Simulation summary

In2Ga2Al3N7 (space group R3m); PET-OMat-S (machine-learned potential); Hill-averaged shear modulus GH 90.91 GPa; Hill-averaged Young's modulus 228.6 GPa; C11 290.7 GPa; C12 90.18 GPa; C13 73.49 GPa; C33 361.1 GPa
wurtzite CdS, ε_[0001] = +1%, uniaxial; HSE06; calculated band gap 1.96 eV; vs observed: unstrained CdS (P63mc): band gap = 2.4 eV (295 K)
MgNb₂Si₂ (space group P4/mbm); HSE06; mean atomic volume 15.9 Å³ per atom
SiGe₂ (space group Cm); r2SCAN; mean atomic volume 21.8 Å³ per atom
CoNiAgIr (space group Pmm2); MS-PBEl; N(E) within ~0.2 eV of EF 0.885 states/eV per atom; mean magnitude of the group velocity on the Fermi surface 3.139 10⁵ m/s; spin polarisation in the vicinity of the Fermi level -38.17 %; largest on-site spin moment 2.064 μ_B
HgMgSe2 (space group Pmc21); HLE17; calculated direct band gap 1.430 eV
TiCuAl (space group Imma); HSE06; total magnetic moment per atom 0.49 Bohr magnetons per atom
NiMn (space group R-3m); PET-OMat-S (machine-learned potential); mean atomic volume 10.7 Å³ per atom; vs observed: NiMn (P4/mmm): volume = 11.89 Å³/atom (diffraction)
Rb₃CuI₂ (space group Immm), +1% biaxial strain parallel to (001); HSE06; first-shell Rb bond distance (max.) 3.740 Å; strain along the (001) plane normal -0.780 %
Sc₃AsS₂ (space group P-3m1); LDA; N(E) within ~0.2 eV of EF 0.425 states/eV per atom
ZnAl2Te4 (space group P-42m); PBEsol; mean atomic volume 29.8 Å³ per atom
MgZnSeS (space group Pna2₁); HSE06; formation energy from the elements -1.20 eV/atom